With DFT-r2SCAN, we obtain for Ca₂SiO₄ (space group P2₁/m) a cell volume per atom of 13 Å3/atom. In the lab, Ca2SiO4 (P21/c) shows a volume of 12.38 Å³/atom (diffraction).

Calculations on CsCaUI₆ (space group P-31c) with r2SCAN+U yield a cell volume per atom of 54 Å3/atom.

With r2SCAN+rVV10, we obtain for K₂AuSbBr₆ (space group P1) a cell volume per atom of 34 Å3/atom.

Calculations on HfNiSb (space group F-43m) with DFT-r2SCAN yield a cell volume per atom of 19 Å3/atom.

With DFT-r2SCAN, we obtain for Tb₂Ir₃Ge₅ (space group Ibam) a cell volume per atom of 18 Å3/atom.

Calculations on CrVF₅ (space group C2/c) with r2SCAN+U yield a cell volume per atom of 13 Å3/atom.

Calculations on Sc₃Zn₂Ga₃ (space group Cmcm) with DFT-r2SCAN yield a cell volume per atom of 18 Å3/atom.

With DFT-r2SCAN, we obtain for Au5Sn6 (space group C2/m) a cell volume per atom of 25 Å3/atom.

Calculations on TiAs₂ (space group Pnma) with DFT-r2SCAN yield a cell volume per atom of 17 Å3/atom.

With DFT-r2SCAN, we obtain for Li₃Mg₂RhO₆ (space group C2/m) a cell volume per atom of 9 Å3/atom.

Calculations on Y₂MnRu₅B₂ (space group P4/mbm) with DFT-r2SCAN yield a cell volume per atom of 14 Å3/atom.

With DFT-r2SCAN, we obtain for Pt₈As (space group I4/mmm) a cell volume per atom of 15 Å3/atom.

Calculations on Mg₆Sn₃Bi (space group Cmc2₁) with DFT-r2SCAN yield a cell volume per atom of 27 Å3/atom.

Calculations on SrNiGa₄ (space group Cmcm) with DFT-r2SCAN yield a cell volume per atom of 18 Å3/atom.

With r2SCAN+rVV10, we obtain for C13H14O5 (space group P21) a cell volume per atom of 9 Å3/atom.

With DFT-r2SCAN, we obtain for Ti₆Fe₅Ir (space group Cmmm) a cell volume per atom of 13 Å3/atom.

With r2SCAN+U, we obtain for Li₄NiFeO₆ (space group C2) a cell volume per atom of 8 Å3/atom.

Calculations on PdCu₃Al₂ (space group C2/m) with DFT-r2SCAN yield a cell volume per atom of 13 Å3/atom.

With r2SCAN+rVV10, we obtain for BiSBr (space group Pnma) a cell volume per atom of 29 Å3/atom. Experiment gives it a volume of 26.00 Å³/atom (diffraction).

Calculations on MgAlVO4 (space group Imma) with r2SCAN+U yield a cell volume per atom of 10 Å3/atom.

With DFT-r2SCAN, we obtain for MgNiSn₂ (space group Cmcm) a cell volume per atom of 20 Å3/atom.

Calculations on Y₂Mg₃Fe₂ (space group Cmmm) with DFT-r2SCAN yield a cell volume per atom of 23 Å3/atom.

Calculations on MgPtZn₄ (space group P6/mmm) with DFT-r2SCAN yield a cell volume per atom of 15 Å3/atom.

With DFT-r2SCAN, we obtain for MgRhBi (space group F-43m) a cell volume per atom of 21 Å3/atom.

Calculations on LaTi(PO₄)₂ (space group C2) with r2SCAN+U yield a cell volume per atom of 13 Å3/atom.

Calculations on CsAlH₄ (space group Pnma) with DFT-r2SCAN yield a cell volume per atom of 20 Å3/atom.

With DFT-r2SCAN, we obtain for ZrMnRh₄Zn₂ (space group P4/mmm) a cell volume per atom of 14 Å3/atom.

With DFT-r2SCAN, we obtain for La₂AlSi (space group Amm2) a cell volume per atom of 28 Å3/atom.

With r2SCAN+rVV10, we obtain for PaHSeCl (space group R3m) a cell volume per atom of 21 Å3/atom.

Calculations on La₂CoIrN (space group P4/mmm) with DFT-r2SCAN yield a cell volume per atom of 19 Å3/atom.

Calculations on Sr2NiRh4Sb3 (space group P-4m2) with DFT-r2SCAN yield a cell volume per atom of 21 Å3/atom.

Calculations on CsAgAc2F8 (space group P2/m) with DFT-r2SCAN yield a cell volume per atom of 20 Å3/atom.